| Compound | Symmetry | Method | Remark | Calculated bandgap [eV] | experiment |
|---|---|---|---|---|---|
| Al2Ge2O7 | C2/c | hybrid DFT (HSE06) | - | 5.61 | - |
| Ag2MgS3SeSi | Cm | TASK | - | 2.83 | - |
| CuGaGeS4 | I-4 | DFT (r2SCAN) | - | 1.92 | - |
| Cr2Mn3Ga | P-3m1 | DFT (r2SCAN) | - | 0.00 | - |
| AgZn2AlTe4 | I-42m | hybrid DFT (HSE06) | - | 2.08 | - |
| defect chalcopyrite CdGa2Te4 | - | DD-r2SCANH with spin-orbit coupling | - | 1.86 | - |
| InN4PZn2 | Pmn2_1 | hybrid DFT (HSE06) | - | 2.85 | - |
| ordered Cd0.75Zn0.25O | Pmn2_1 | hybrid DFT (HSE06) | - | 1.31 | Cd0.75Zn0.25O (alloy, Fm-3m): optical gap 2.8 eV |
| AgGaSSe | Cc | hybrid DFT (HSE06) | - | 1.80 | AgGaSSe (alloy, I-42d): band gap 2.33 eV (nanostructure, UV-vis absorption edge extrapolation) |
| AsNd4Te3 | Cmmm | DFT-PBEsol | 4f levels left out | 0.00 | - |
| CaIn2P2 | P6_3/mmc | hybrid DFT (HSE06) | - | 1.13 | - |
| ordered Cd0.5Zn0.5Se0.5S0.5 | R3m | DD-r2SCANH with spin-orbit coupling | - | 2.53 | Cd0.5Zn0.5Se0.5S0.5 (wurtzite, P63mc): band gap 2.43 eV (film, 300 K, optical transmission) |